Pt7Zr in Fm-3m / PET-OMAD-S (machine-learned potential) / volume 15.4 Å³ per atom
RePd5Si in P4/mmm / DFT (r2SCAN) / volume 15.1 Å³ per atom
Pb2Sn2SeS3 in Cmmm / hybrid DFT (HSE06) / volume 26.2 Å³ per atom
W8Al in I4/mmm / DFT (r2SCAN) / volume 15.8 Å³ per atom
RbIBr2 in R-3m, +1.2% [0001] uniaxial strain / DFT-PBEsol / volume 53.1 Å³ per atom
AuCu5Co4Hf6 in Amm2, -1.6% [001] uniaxial strain / CHGNet 0.3.0 (machine-learned potential) / volume 15.8 Å³ per atom
AlGa4N2As3 in R3m, external pressure of 10 GPa / rMS-RPBEl / volume 16.4 Å³ per atom
B1 InP / hybrid DFT (HSE06) / volume 20.6 Å³ per atom [measured: InP (F-43m): volume = 25.03 Å³/atom (diffraction)]
AlNiMg2 in P63/mmc, -1.5% [1-100] uniaxial strain / DFT-PBEsol / volume 16.4 Å³ per atom
InTi3O in Cmcm / MACE-MPA-0 (machine-learned potential) / volume 14.8 Å³ per atom
CdPt2Mn in P4/mmm / DFT (r2SCAN) / volume 15.9 Å³ per atom
Sn2AuNi9 in P-3m1 / MACE-MPA-0 (machine-learned potential) / volume 12.9 Å³ per atom
Ti6C2O in P42/mnm / DFT-PBEsol / volume 12.5 Å³ per atom
BiMgRbCl6 in P312, external pressure of 3 GPa / vdW-DF-C09 / volume 27.0 Å³ per atom
C8O4Te2 in Pca21 / rVV10 / volume 15.9 Å³ per atom
LaLi3As2 in P-3m1 / DFT (LDA) / volume 18.0 Å³ per atom
NiRbCsC2 in P-6m2 / MS0 / volume 26.2 Å³ per atom
A15 PtV3 in Pm-3n / DFT-PBEsol / volume 13.5 Å³ per atom [measured: volume = 13.95 Å³/atom (diffraction)]
IrSc3O6 in R-3, biaxial ε_∥ = -0.5%, (0001) plane / DFT-PBEsol / volume 11.5 Å³ per atom
Os2SrO6 in P63/mcm / SCAN / volume 14.0 Å³ per atom
ilmenite-type TiZnO3, biaxial ε_∥ = +1%, (0001) plane / hybrid DFT (HSE06) / volume 10.5 Å³ per atom
Sn2Ga3PdLi3 in P-62m / DFT (r2SCAN) / volume 17.7 Å³ per atom
Cu5AgRu2 in P3m1, -3% [0001] uniaxial strain / DFT (r2SCAN) / volume 12.8 Å³ per atom
YMgAl4 in F-43m / mBEEF / volume 19.4 Å³ per atom